Benchmark for Li6BeZrF12 (I41/amd)

Volume: experiment: 10.05 Å³/atom (diffraction) | calculated: r2SCAN 9.84 Å³/atom
Density: experiment: 3.06 g/cm³ (single crystal, X-ray density) | calculated: r2SCAN 3.12 g/cm³